## spinel MnCr2S4, neutral Mn-on-Cr antisite defect (MnCr), 28-atom cell, from the pure elements
PBE results
remark: not the ground state
formation energy: 0.77 eV

## Hf2Zr2CN3 in P-3m1, No. 164, neutral Zr-site vacancy (VZr), 32-atom cell
LDA results
density of states within about 0.4 eV of the Fermi level: 0.257 states/eV per atom

## SiGeO4 in I4_1md, No. 109
TPSS results
formation energy: -2.20 eV per atom

## InGaPSb in R3m, No. 160
r²SCAN results
density of states within about 0.4 eV of the Fermi level: 0.122 states/eV per atom

## ZnWO4 in P2/c, (001) surface, 5.0 Å film
PBE results
ionization energy: 7.82 eV

## zinc-blende CdSe in F-43m, (110) surface, 17.2 Å film
BLYP+D3(BJ) results
electron affinity: 4.35 eV
observed: CdSe (P63mc): electron affinity 4.87 eV (photoemission ionisation energy minus band gap)

## SnGeTe2 in Pm, No. 6
vdW-DF results
remark: doubtful: it includes the strain energy of another functional's geometry
energy of mixing from GeTe and SnTe in the R3m structure: 4.576 meV/atom

## Ni2SeTe in R3m, No. 160, 2D form, 4 layers
optB88-vdW results
density of states within about 0.2 eV of the Fermi level: 0.755 states/eV per atom

## Cd3S2Te in C2/m, No. 12
r²SCAN results
formation energy: -0.56 eV per atom

## Cd2PI in P3m1, No. 156, neutral P-site vacancy (VP), 36-atom cell
PBE+D3 results
calculated widest gap near the Fermi level: 0.875 eV
calculated gap between filled and empty levels: 0.000 eV

## GaNbO4 in Cmmm, No. 65, (010) facet, 6.7 Å film
PBE results
electron affinity: 4.48 eV

## WSSe in P-3m1, No. 164, 2D form, 4 layers
PET-OMat-S+D3(BJ) (machine-learned potential) results
cleavage energy: 0.55 J/m²

## ZrWC in P3m1, No. 156
revTPSS results
density of states within about 0.4 eV of the Fermi level: 0.559 states/eV per atom

## Bi3SbSeTe5 in Pm, sheet, 2 layers
HSE06@PBE results
remark: doubtful
electron affinity: 4.18 eV

## TaSiC2, (11-20) film, about 10 Å thick (on the ordered crystal's own axes), with Hf for the outermost Ta
r2SCAN+SOC results
work function: 3.02 eV

## Sn2STe in R-3m, No. 166
r²SCAN results
calculated band gap: 0.00 eV